{"formula": "Zr6AgGa intermetallic", "sg": "No. 200", "xc": "PBEsol", "remark": "without LO-TO splitting", "highest-frequency Γ mode without LO–TO splitting [1/cm]": 246}
{"formula": "2H-WS2", "sg": "P63/mmc", "case": "+1% biaxial strain in the (0001) plane", "xc": "GFN1-xTB (tight binding)", "remark": "doubtful: it relaxed to a cell whose proportions differ from the given one's by over 8%", "strain energy Es [meV atom⁻¹]": 2.490, "⟨σ∥⟩ (tension positive) [GPa]": 2.298}
{"formula": "A15 Ta3Si", "xc": "r2SCAN", "density of states within about 0.4 eV of the Fermi energy [states/eV per atom]": 0.874, "maximum phonon frequency at Γ (simulation cell) [1/cm]": 264.0}
{"formula": "Ba2Pb2P2O", "sg": "I4/mmm", "xc": "MACE-MPA-0 (machine-learned potential)", "VRH shear modulus G [GPa]": 23.83, "VRH-averaged elastic modulus E [GPa]": 61.85, "elastic modulus C11 [GPa]": 90.96, "elastic modulus C12 [GPa]": 39.74, "elastic modulus C13 [GPa]": 28.74, "elastic modulus C33 [GPa]": 84.13}
{"formula": "BaSO4", "sg": "No. 63", "measured": "BaSO4 (Pnma): highest zone-centre phonon = 1166 cm⁻¹ (295 K, Raman spectroscopy)", "xc": "PET-MAD-S 1.6 (machine-learned potential)", "remark": "without LO-TO splitting", "highest-frequency Γ mode without LO–TO splitting [1/cm]": 1106}
{"formula": "Al2ZrTi", "sg": "P4mm", "xc": "r2SCAN", "ρλ figure of merit for basal-plane transport [10⁻¹⁶ Ω m²]": 9.357, "product of resistivity and electron mean free path along the c direction [10⁻¹⁶ Ω m²]": 21.43}
{"formula": "FeCo5 intermetallic", "sg": "No. 189", "xc": "r2SCAN", "volume [A^3/atom]": 10.8}
{"formula": "La2Au3Cu intermetallic", "sg": "No. 25", "xc": "MACE-MPA-0 (machine-learned potential)", "volume [A^3/atom]": 23.9}